Calculated properties

Crystal	Symmetry	Case	Theory	Remark	Result	experimental value
NbSnS4	P3m1	-	r2SCAN+D3(BJ)	-	lattice parameter a 3.521 Å; cell length c 11.89 Å	-
sodium orthoantimonate (Na3SbO4)	P2/c	-	MACE-MPA-0+D3(BJ) (machine-learned potential)	-	formation energy from the elements -1.91 eV atom⁻¹	Na3SbO4 (phase not stated): formation enthalpy = -352 kcal/mol (298 K)
Si4SeS7	-	sheet	PBEsol	-	ionization potential 6.42 eV	-
Zr3Te4S2	-	2D sheet	PBE	-	work function φ 4.96 eV	-
zinc-blende silicon carbide	-	B at the Si position, 1 out of 16	PBE	-	lattice parameter a 4.349 Å; average of the 4 shortest interatomic distances from the doping site 1.753 Å; atomic volume change ΔΩ/Ω0 -2.092 %	-
InHgPt	P3m1	Cd at the In position (site 3 of 3), 1 out of 12	PET-MAD-S 1.6 (machine-learned potential)	-	ΔE_sub 0.41 eV	-
arsenic (As)	Cmce	2D sheet, 1 monolayer	r2SCAN+D4	-	calculated min. direct gap 1.061 eV	bulk As (black arsenic, Cmce): band gap = 0.3 eV (direct, bulk)
ZnCdPt2 (110)	P4/mmm	4.1 Å thick layer	LDA	-	surface formation energy 2.08 J/m2	-
Sc3GaO6	R-3	neutral Sc antisite on the Ga site, 40-atom supercell	HSEsol	-	calculated widest band gap in the vicinity of the Fermi level 5.949 eV; calculated energy gap between occupied and unoccupied states 5.949 eV	-
GaInSb2	P3m1	Pb at the In position, 1 out of 9	r2SCAN+rVV10	-	calculated energy gap between occupied and unoccupied states 0.000 eV	-
Cr4CdMgSe8	F-43m	-	B3LYP	-	calculated energy band gap 1.91 eV	-
YScAl2N4	Pmm2	-	PET-MAD-S 1.6 (machine-learned potential)	-	largest normal-mode wavenumber at the simulation cell's Brillouin-zone center 744.1 cm⁻¹	-
CuAl	P-6m2	-	PBEsol	-	density of states N(E) averaged over approximately EF ± 0.2 eV 0.240 states/eV per atom	-
AlPS2Se2	P-4	neutral P self-interstitial, 24-atom cell, μi = μi(pure element)	SevenNet-l3i5 (machine-learned potential)	doubtful: it includes the strain energy of another functional's geometry	E_f 1.02 eV	-
theta-alumina (001)	-	10.9 Å thick layer	PBEsol	-	conduction band minimum below the vacuum level 3.85 eV	Al2O3 (phase not stated): electron affinity = 1.92 eV
Al4As3P	P-43m	Sn at the Al position, 1 out of 16	revPBE+D3(BJ)	doubtful	net spin magnetic moment per cell 0.000 μ_B; highest spin magnetic moment among all atomic sites 0.000 μ_B	-
Hg2Cd3S5	R3m	neutral S antisite on the Hg site (site 1 of 2), 30-atom supercell	HSE06	-	calculated widest band gap in the vicinity of the Fermi level 1.347 eV; calculated energy gap between occupied and unoccupied states 1.347 eV	-
Ga2InN3 (100)	Cmc21	5.0 Å thick layer	WC	-	conduction band minimum below the vacuum level 4.68 eV	-
Ni3Co2 (001)	Immm	12.2 Å thick layer	PBEsol	-	mean NN distance 2.390 Å; extent of the slab's atomic coordinates along the surface normal 10.81 Å; smallest interatomic separation 2.356 Å	-
alpha-molybdenum monoboride	-	-	PBEsol	-	atomic volume 10.2 Å^3/atom	volume = 10.23 Å³/atom (diffraction)
ReMoS4	Cm	2D sheet, 1 monolayer	r2SCAN+rVV10	-	density of states N(E) averaged over approximately EF ± 0.2 eV 0.482 states/eV per atom	-
NaRbH2O2	Pm	-	r2SCAN+D3(BJ)	-	atomic volume 15.5 Å^3/atom	-
MoWS2Se2	Pm	2D sheet, 1 monolayer	PBE+D3(BJ)	-	ionization potential 5.43 eV	-
B2 cesium chloride	-	Ba at the Cs position, dopant: Ba, 25%	PBE	doubtful: the moment doesn't fit the electron count, so bands are partly filled on this k-mesh	calculated widest band gap in the vicinity of the Fermi level 4.453 eV; calculated energy gap between occupied and unoccupied states 0.000 eV	undoped CsCl (Pm-3m): band gap = 8.3 eV